According to GGA-PBEsol, Cs2YAsSe (P-6m2) (+0.8% uniaxial strain along [11-20]) has an atomic volume of 42.6 Å3/atom. At the SCAN level, a sheet of gallium selenide (GaSe) shows an electron effective mass m* of 0.17 m0. According to EAM (force field), FePt2Ni (Pmmm) (+1.2% uniaxial strain along [001]) has an atomic volume of 12.7 Å3/atom. According to DFT-LDA, Ba2FeNbO6 (P4/mmm) (remark: not the ground state) has a magnetic moment per atom of 0.38 μB/atom. At the GGA-PBEsol level, monoclinic Li₂H₂SeO₅ (P2₁) shows a unit cell dimension a of 5.624 Å, a lattice parameter b of 4.941 Å, a cell parameter along the c axis of 8.449 Å, a ρ of 2.586 g cm⁻³, a ⟨d_NN⟩ of 1.515 Å and an angle between the a and c axes of the conventional cell of 106.9 degrees. In experiments on it, a = 5.586, b = 5.009, c = 8.435 Å (single crystal, 100 K, single-crystal X-ray diffraction, on the paper's own axes) and the density is 2.565 g/cm³. At the GGA-PBE level, orthorhombic lead zirconate (PbZrO₃) (Amm2) shows an atomic volume of 15.1 Å3/atom. When PbZrO3 (Amm2) is measured, the volume is 14.36 Å³/atom (diffraction). According to GGA-PBEsol, double perovskite MgLa₂TiO₆ (-0.8% uniaxial strain along [100]) (remark: doubtful) has a hole conductivity effective mass (directional harmonic mean) of 1.299 m0. According to GGA-PBEsol, tetragonal Hg₂FI (I4mm) (remark: without LO-TO splitting) has a maximum zone-center phonon frequency (no LO-TO splitting) of 392 cm-1.